Computed values

When NbN (P-6m2) is measured, the volume is 10.44 Å³/atom (diffraction). According to PET-OMat-S (machine-learned potential), WC-type niobium nitride [P-6m2] has a volume of 11.1 Å³/atom.

According to optB88-vdW, ordered PdSe0.75S1.25 [P3m1] has a volume of 19.3 Å³/atom.

At the DFT (r2SCAN) level, Ba2GaNbO6 [Fm-3m] (-3% biaxial strain in the (111) plane) shows a calculated band gap of 3.77 eV.

At the rVV10 level, C5N4 [R3c] (at 2 GPa) shows a volume of 12.5 Å³/atom.